rhombohedral dipotassium magnesium dicarbonate [R3̄m, no. 166] / AM05 / shear modulus (isotropic average): 26.6 GPa / isotropic modulus of elasticity E: 67.5 GPa / polycrystalline Poisson's ratio ν: 0.269 / elastic stiffness constant C11: 150 GPa / elastic stiffness constant C12: 46.9 GPa / elastic stiffness constant C13: 19.1 GPa
schreibersite (triiron phosphide) / r²SCAN / elastic stiffness constant C33: 286 GPa / elastic stiffness constant C44: 83.7 GPa / elastic stiffness constant C66: 109 GPa
ScF3 [Pm-3m] / revTPSS / bulk elastic modulus: 93 GPa [expt.: bulk modulus = 60 GPa (powder, high-pressure diffraction in silicone oil)]
antifluorite dipotassium selenide / RPBE / a-axis length: 7.916 Å [expt.: a = 7.68 Å (fluorite, X-ray diffraction)]
CsCl-type caesium iodide / r2SCAN+rVV10, Reuss's bound at 300 K / bulk elastic modulus: 12 GPa [expt.: bulk modulus = 12.4 GPa (single crystal, 295 K, from single-crystal elastic constants)]
Ti2AlC MAX phase [P63/mmc] / revTPSS / elastic stiffness constant C33: 289 GPa / elastic stiffness constant C44: 119 GPa / elastic stiffness constant C66: 127 GPa
filled skutterudite Ru₄LaSb₁₂ / vdW-DF2 / mean atomic volume: 27 A^3/atom
rock salt magnesium sulphide / HSE06 / elastic stiffness constant C33: 150 GPa / elastic stiffness constant C44: 58.2 GPa / elastic stiffness constant C66: 58.2 GPa
V5Si3 [I4/mcm] / SCAN (remark: in its own antiferromagnetic order) / net magnetic moment μ: 0.0 Bohr magnetons per atom
tetragonal CuBaSeF [P4/nmm, no. 129] / B3LYP / a-axis length: 4.310 Å / cell length c: 9.378 Å [expt.: a = 4.239, c = 9.122 Å]
body-centered cubic vanadium metal / rVV10 / elastic stiffness constant C33: 265 GPa / elastic stiffness constant C44: 28.4 GPa / elastic stiffness constant C66: 28.4 GPa [expt.: C44 = 42.6 GPa (bcc, 298 K)]
CaFe2O4-type strontium indium oxide / HSE06+D3 / formation energy: -2.1 eV/atom